First-principles data

With PET-OMat-S (machine-learned potential), we obtain for NiCu3Ga2 in P-3m1 (remark: without LO-TO splitting) a top zone-centre optical mode of 261 1/cm. With r²SCAN, we obtain for tetragonal PbTiO3 in P4mm (+1% biaxial strain in the (110) plane) (remark: without LO-TO splitting) a top zone-centre optical mode of 750 1/cm. In the lab, unstrained PbTiO3 (tetragonal perovskite, P4mm) shows a highest zone-centre phonon of 626.8 cm⁻¹ (ceramic, 300 K, unpolarised Raman). Calculations on CdAs<sub>2</sub>PbO<sub>6</sub> in R3, rhombohedral with HSE06 (remark: without LO-TO splitting) yield a top zone-centre optical mode of 798 1/cm. With PBEsol, we obtain for PtV<sub>2</sub>HfS<sub>8</sub> in C2/m, monoclinic (remark: without LO-TO splitting) a top zone-centre optical mode of 350 1/cm. Calculations on magnesia in P4<sub>2</sub>/mnm, tetragonal with PET-OMAD-S (machine-learned potential) (remark: without LO-TO splitting) yield a top zone-centre optical mode of 590 1/cm. As measured, MgO (rocksalt, Fm-3m) has a highest zone-centre phonon of 401 cm⁻¹ (powder, IR absorption). Calculations on Hf<sub>2</sub>SiN in Immm, orthorhombic with PET-OMat-S (machine-learned potential) (remark: without LO-TO splitting) yield a top zone-centre optical mode of 549 1/cm. Calculations on ordered ZnSe<sub>0.2</sub>Te<sub>0.8</sub> in R3m, rhombohedral with r²SCAN (remark: without LO-TO splitting) yield a top zone-centre optical mode of 221 1/cm. Calculations on cubic SnRuMn<sub>2</sub> in F-43m, cubic with PBEsol (remark: doubtful; without LO-TO splitting) yield a top zone-centre optical mode of 244 1/cm. With r²SCAN, we obtain for Ga<sub>2</sub>B<sub>2</sub>As<sub>3</sub>Sb in R3m, rhombohedral (remark: without LO-TO splitting) a top zone-centre optical mode of 654 1/cm. Calculations on ZnHg<sub>2</sub>SeTe<sub>2</sub> in Cm, monoclinic with Stillinger-Weber (force field) (remark: without LO-TO splitting) yield a top zone-centre optical mode of 289 1/cm. With SevenNet-0 (machine-learned potential), we obtain for La2CuSi in Amm2 (remark: without LO-TO splitting) a top zone-centre optical mode of 227 1/cm. With r²SCAN, we obtain for Sn4MgSe2Te3 in R3m (on the lattice of Pb4MgSe2Te3) (remark: without LO-TO splitting) a top zone-centre optical mode of 186 1/cm. Calculations on ZnPdLaGe<sub>2</sub> in I-4m2, tetragonal (-1% biaxial strain in the (110) plane) with PBEsol (remark: without LO-TO splitting) yield a top zone-centre optical mode of 247 1/cm. With HSE06, we obtain for Pt<sub>2</sub>Ta in Cmcm, orthorhombic (+1.5% shear strain between [001] and [100]) (remark: without LO-TO splitting) a top zone-centre optical mode of 185 1/cm. With PBEsol, we obtain for bismuth oxytelluride in I4/mmm, tetragonal (+0.8% biaxial strain in the (001) plane) (remark: without LO-TO splitting) a top zone-centre optical mode of 384 1/cm. With HSE06, we obtain for CuSi<sub>2</sub> in P4/mmm, tetragonal (remark: without LO-TO splitting) a top zone-centre optical mode of 346 1/cm. Calculations on Zn<sub>5</sub>MgTe<sub>6</sub> in P3m1, trigonal (+0.8% biaxial strain in the (10-10) plane) with r²SCAN (remark: without LO-TO splitting) yield a top zone-centre optical mode of 284 1/cm. With HSE06, we obtain for Ni<sub>6</sub>VTa in Cmmm, orthorhombic (remark: without LO-TO splitting) a top zone-centre optical mode of 287 1/cm. With PET-OMat-S (machine-learned potential), we obtain for TiMo<sub>3</sub>C<sub>2</sub>Ge<sub>2</sub> in P3m1, trigonal (remark: without LO-TO splitting) a top zone-centre optical mode of 606 1/cm. With r²SCAN, we obtain for ZnCdMg<sub>2</sub>Te<sub>4</sub> in Cm, monoclinic (+0.75% uniaxial strain along [010]) (remark: without LO-TO splitting) a top zone-centre optical mode of 265 1/cm. With PBEsol, we obtain for NiPt3Al8 in Pm-3m (remark: doubtful; without LO-TO splitting) a top zone-centre optical mode of 328 1/cm. Calculations on Sn<sub>2</sub>ZrGeO<sub>8</sub> in I-4, tetragonal with PBEsol0 (remark: without LO-TO splitting) yield a top zone-centre optical mode of 783 1/cm. With r²SCAN, we obtain for SnSi<sub>6</sub>C in P3m1, trigonal (at 5 GPa) (remark: without LO-TO splitting) a top zone-centre optical mode of 619 1/cm. With r²SCAN, we obtain for SnAu<sub>4</sub>Ag in F-43m, cubic (remark: without LO-TO splitting) a top zone-centre optical mode of 216 1/cm.